Calculated properties

strontium disilicide (R-3m, #166) / HISS (remark: doubtful: it includes the strain energy of another functional's geometry) / relative energy E_rel (reference: I41/amd structure): -46.78 meV per atom
Al6MoWCo4 (I4/mmm, #139), keeping the Ti6MoWCo4 lattice / revTPSS / net magnetization: 0.19 Bohr magnetons per atom
Pd6Ge2S (P-62m, #189) / GGA-PBEsol / lowest zone-center optical phonon frequency (negative if imaginary): 67.24 cm-1 / basal-plane ρ_e-ph at room temperature: 30.59 μΩ-cm / ρ_ph(300 K) along c: 27.20 μΩ-cm / total EPC strength λ: 0.406 / average distance an electron travels between collisions at room temperature: 6.946 nm
ZrSHCl (R3m), +1.2% uniaxial strain along [1-100] / r2SCAN+rVV10 / calculated energy band gap: 2.38 eV
CuBTeSe (Cc) / HSE / formation energy per atom: -0.08 eV per atom
TiTaMnNi (F-43m) / GW (G₀W₀@PBE) / calculated energy band gap: 0.00 eV
AlB2-type chromium diboride (P6/mmm, #191), biaxial ε_∥ = +0.75%, (11-20) plane / SOGGA / lowest zone-center optical phonon frequency (negative if imaginary): 428.8 cm-1
Ti2ZnN MAX phase / HISS / DOS within ~0.2 eV of E_F: 0.308 states/eV per atom
ZrPtPdZn (I-4m2, #119) / optB88-vdW / formation energy per atom: -0.81 eV per atom
tetragonal zirconia, biaxial ε_∥ = -1%, (100) plane / rigid-ion Morse (force field) / mean atomic volume: 10.9 A^3/atom [experiment: unstrained ZrO2 (P42/nmc): volume 11.13 Å³/atom (diffraction)]
Zr5In3 (Cmmm) / GGA-PBEsol / DOS within ~0.2 eV of E_F: 0.880 states/eV per atom / G_VRH: 39.96 GPa / modulus of elasticity (Hill average): 106.0 GPa / Poisson's ratio (Hill): 0.326 / aggregate compressional wave velocity V_P: 4.472 km s⁻¹ / transverse wave speed c_T in a polycrystalline solid: 2.273 km s⁻¹
Ba2Au2Sn (C2/m, #12) / BEEF-vdW / DOS within ~0.4 eV of E_F: 0.444 states/eV per atom
CsLiCdTeSe (C2221, #20) / SOGGA / aggregate compressional wave velocity V_P: 2.711 km s⁻¹ / transverse wave speed c_T in a polycrystalline solid: 1.509 km s⁻¹ / elastic Debye temperature θ_D: 161.3 K
Cs2ZnF4 (I4/mmm, #139), keeping the Fr2ZnF4 lattice / r²SCAN / calculated min. direct gap: 6.239 eV
RuIr7 (Fm-3m, #225) / PET-OMat-S (machine-learned potential) / formation energy per atom: -0.02 eV per atom
Cs2MgC2O6 (R-3m, #166) / GGA-PBEsol (remark: doubtful: it relaxed to a cell whose proportions differ from the given one's by over 8%) / formation energy per atom: -1.93 eV per atom